wurtzite boron phosphide (space group P63mc, #186) by DFT (PBEsol) → energy relative to zinc blende 9.61 meV per atom
ScAlN2 (space group C2/m, #12) by hybrid DFT (HSE06) → computed Eg 2.74 eV
AlB2-type vanadium diboride (space group P6/mmm, #191), +4.5% shear strain between [0001] and [11-20] by DFT (r2SCAN) → density of states within about 0.2 eV of the Fermi energy 0.380 states/eV per atom, mean Fermi speed 5.103 10⁵ m/s, polarization-averaged intraband plasma energy 6.161 eV, mean ρ0 × λ over crystal directions 7.251 10⁻¹⁶ Ω m², E_strained − E_unstrained 11.49 meV per atom, shear component of the stress tensor 10.61 GPa
AlB2-type titanium diboride (space group P6/mmm, #191) by DFT (r2SCAN) (remark: without LO-TO splitting) → top zone-centre optical mode 892 cm-1
In2NP (space group P-4m2, #115) by DFT (PBEsol) → Hill-averaged shear modulus GH 35.39 GPa, VRH Young's modulus 94.01 GPa, elastic constant C11 151.9 GPa, elastic constant C12 49.61 GPa, elastic constant C13 75.43 GPa, elastic constant C33 116.9 GPa
PbAs2O6 (space group P-31m, #162) by HSE06@PBE → computed min. direct gap 3.806 eV
AlB2-type zirconium diboride by DFT (PBEsol) → bulk elastic modulus 251 GPa [observed: bulk modulus 240.1 GPa (single crystal, 300 K, rectangular parallelepiped resonance)]
Li8TeO3 (space group Pm-3m, #221) by DFT (PBEsol) → V/N 11.4 Å3/atom